[HSE06@PBE] Na₃BiO₄ (No. 65), (001) biaxial strain, ε = -0.8%: calculated band gap Eg = 2.4 eV; vs experiment: unstrained Na3BiO4 (monoclinic, P2/c): band gap = 2.61 eV (powder)
[TPSS] TiTaNbC3 (P-3m1), P-3m1 order with 0% unlike pairs: calculated band gap Eg = 0.0 eV
[PBEsol0] PbTiO₃ (No. 160), +2% axial strain in the [0001] direction: calculated band gap Eg = 4.1 eV
[r2SCAN meta-GGA] CsCl-type TlBr (No. 221): calculated band gap Eg = 2.3 eV; vs experiment: band gap = 2.7 eV
[DFT (PBEsol)] L10 NiFe, +3% axial strain in the [001] direction: calculated band gap Eg = 0.0 eV
[DFT-LDA] Nb3TiO8 (Cmmm), -4.5% uniaxial strain along [010]: calculated band gap Eg = 0.0 eV
[GLLB-SC] AsSbSe₂Te, free-standing 2D crystal: calculated band gap Eg = 1.3 eV
[DFT (PBE)] LiH₄GaO₄ (No. 10): calculated band gap Eg = 3.3 eV